Simulation summary

At the DFT-PBE level, ZnMgCd4PtPd [Fmm2] shows an atomic volume of 18.3 Å³/atom.
According to PBE0@PBE, the (1 1 0) face of ZrSiO4 (zirconium(IV) silicate) [I4_1/amd] (film thickness 7.1 Å) has a conduction band minimum below the vacuum level of 2.55 eV.
According to PBE+D3(BJ), GaInSeTe [P3m1] has an a-axis lattice constant of 4.063 Å and a length of lattice vector c of 16.42 Å.
According to PET-MAD-S 1.6 (machine-learned potential), rock-salt titanium(III) nitride has a ΔEf of -1.99 eV per atom. Experimentally, it has a formation enthalpy of -337.9 kJ/mol (fcc metal lattice, 298 K).
According to DFT-PBEsol, the (0 0 1) face of Ni4ZrAs2 [P4_2/mnm] (film thickness 7.4 Å) has a specific surface energy of 1.87 J/m².
According to DFT-PBEsol, B31 nickel monosilicide has an atomic volume of 11.8 Å³/atom. As measured, it has a volume of 12.15 Å³/atom (diffraction).
At the PBE0@PBE level, AlTaO4 (aluminum orthotantalate) [C2/m] shows a theoretical band-gap energy of 6.74 eV.
According to DFT-PBEsol, the (1 0 1) face of rutile titanium(IV) oxide [P4_2/mnm] (film thickness 12.5 Å) (remark: doubtful: it includes the strain energy of another functional's geometry) has a specific surface energy of 1.16 J/m². Measurements on TiO2 (rutile, P42/mnm) find a mean surface energy of 2.2 J/m² (surface enthalpy).
According to DFT-PBE, the (1 1 0) face of HfZrO4 (hafnium zirconate) [I4_1/a] (film thickness 3.6 Å) has a specific surface energy of 0.81 J/m².
According to PET-OMat-S (machine-learned potential), a neutral oxygen monovacancy in rock-salt magnesium monoxide (supercell of 32 atoms, under magnesium-rich conditions) has an E_f of 1.47 eV.
According to rVV10, BaGa3Sn2 [P-3m1] (remark: doubtful: it includes the strain energy of another functional's geometry) has a ΔEf of -0.29 eV per atom.
According to PBE+D3(BJ), ScBi2SbSe2Te4 [Pm] has an a-axis lattice constant of 7.327 Å, a b of 4.183 Å, a length of lattice vector c of 10.18 Å, a density of 6.882 g/cm3, an average nearest-neighbor distance of 2.894 Å and a conventional unit-cell parameter β of 104.2 °.
According to DFT-PBE, the (10-10) face of SnGe [P6_3/mmc] (film thickness 17.8 Å) (remark: doubtful) has a D(E) averaged from about 0.2 eV below to about 0.2 eV above EF of 0.448 states/eV per atom.
At the HSE06@PBE level, a 2D sheet of Hf3S4Se2 [C2/m] (thickness of 2 layers) shows a valence band maximum below the vacuum level of 6.30 eV.
At the PBEsol+D3 level, Na3Cl2Br [P-6m2] shows a reciprocal of the direction-averaged inverse hole effective mass of 1.035 mₑ, a VRH shear modulus G of 11.41 GPa, a Young's modulus E in the Hill approximation of 29.66 GPa, an elastic modulus C11 of 40.70 GPa and an elastic modulus C12 of 19.62 GPa.
At the DFT-PBEsol level, SnGeSiN4 [Pm] shows an a-axis lattice constant of 8.008 Å, a b of 3.127 Å, a length of lattice vector c of 8.047 Å and a conventional unit-cell parameter β of 117.3 °.